crystal, symmetry, case, functional, remark, result, expt.
Co2NiS2Sn2, C2/m, -1% uniaxial strain along [001], MACE-MPA-0 (machine-learned potential), -, energy relative to the unstrained structure 0.687 meV/atom; uniaxial stress σ (positive in tension) -1.402 GPa, -
BrKO3, R3m, -, GW (G₀W₀@PBE), -, theoretical minimum vertical band gap 6.184 eV, -
AgAuCl6CsRb, F-43m, -, DFT (r2SCAN), -, average DOS within approximately ±0.2 eV of the Fermi level 0.232 states/eV per atom, -
ordered W0.5Mo0.5SeTe, P3m1, -, optB88-vdW, -, V/N 24.0 Å³ per atom, -
hcp elemental magnesium, P63/mmc, -, DFT-LDA, without LO-TO splitting, highest optical phonon frequency at Γ 262 cm-1, "highest zone-centre phonon 7.23 THz, or 241 cm⁻¹ (hcp, 290 K, Γ3+ mode, from force-constant fit to measured phonon data)"
ordered Ta0.5Nb0.5Co3, Fm-3m, -, DFT (PBEsol), "doubtful: the average over energy may be far from the value at the Fermi level itself, and can even change the other way", average DOS within approximately ±0.2 eV of the Fermi level 0.926 states/eV per atom, -
infinite-layer CaCuO2, -, -, MACE-MPA-0 (machine-learned potential), without LO-TO splitting, highest optical phonon frequency at Γ 565 cm-1, "CaCuO2 (infinite-layer, P4/mmm): highest zone-centre phonon 573 cm⁻¹ (film, 300 K, infrared reflectivity)"
Li2VNbO6, R-3, -, DFT (PBEsol), -, incompressibility 149 GPa, -